Sc6CuBr10 (P-1, no. 2) / r2SCAN+rVV10 / cell volume per atom 25.9 Å3/atom
BiPdMg3 (P21/m, no. 11) / DFT (r2SCAN) / cell volume per atom 21.9 Å3/atom
IrCu2Na3O6 (C2/m, no. 12) / r2SCAN+U / cell volume per atom 10.9 Å3/atom
In4AuPtSr2 (Amm2, no. 38) / DFT (r2SCAN) / cell volume per atom 25.2 Å3/atom
AuPd4Sc (Cmmm, no. 65) / DFT (r2SCAN) / cell volume per atom 15.9 Å3/atom
AuCl2 (gold(I,III) chloride) (P-1, no. 2) / r2SCAN+rVV10 / cell volume per atom 24.7 Å3/atom [observed: volume 25.38 Å³/atom (diffraction)]
HoCe2Rb3S6 (C2/m, no. 12) / r2SCAN+rVV10 / cell volume per atom 28.6 Å3/atom
CsRbNpCl6 (P-31c) / r2SCAN+U / cell volume per atom 37.6 Å3/atom
Cu4Si (I4/m, no. 87) / DFT (r2SCAN) / cell volume per atom 11.6 Å3/atom
LiBiCoF6 (P-31c) / r2SCAN+U / cell volume per atom 12.9 Å3/atom
Sr3Pt8Ga (R3m) / DFT (r2SCAN) / cell volume per atom 19.4 Å3/atom
Ba6AgGa2 (Immm) / DFT (r2SCAN) / cell volume per atom 43.7 Å3/atom
In9Au2Ca3 (Immm, no. 71) / DFT (r2SCAN) / cell volume per atom 24.8 Å3/atom
antiperovskite InEr3N / DFT (r2SCAN) / cell volume per atom 21.2 Å3/atom [observed: volume 21.25 Å³/atom (diffraction)]
TcPdO5 (P1, no. 1) / r2SCAN+rVV10 / cell volume per atom 16.3 Å3/atom
Ti2Mn6Ca7SrO20 (P1, no. 1) / r2SCAN+U / cell volume per atom 13.0 Å3/atom
CsSeO3F (P21/c, no. 14) / DFT (r2SCAN) / cell volume per atom 20.0 Å3/atom
Rh4Ni3Cr (Pmma, no. 51) / DFT (r2SCAN) / cell volume per atom 12.6 Å3/atom
W2Tl2O7 (P21/c, no. 14) / DFT (r2SCAN) / cell volume per atom 15.4 Å3/atom
PtV2Se7 (C2/m) / r2SCAN+rVV10 / cell volume per atom 20.7 Å3/atom
Am3GaO6 (Cmc21, no. 36) / DFT (r2SCAN) / cell volume per atom 14.6 Å3/atom
LaMgH5 (Cmcm) / DFT (r2SCAN) / cell volume per atom 9.9 Å3/atom
La2RhIr3Ga4 (P-4m2) / DFT (r2SCAN) / cell volume per atom 18.9 Å3/atom
ScAc2Cs3S6 (C2/m, no. 12) / r2SCAN+rVV10 / cell volume per atom 31.5 Å3/atom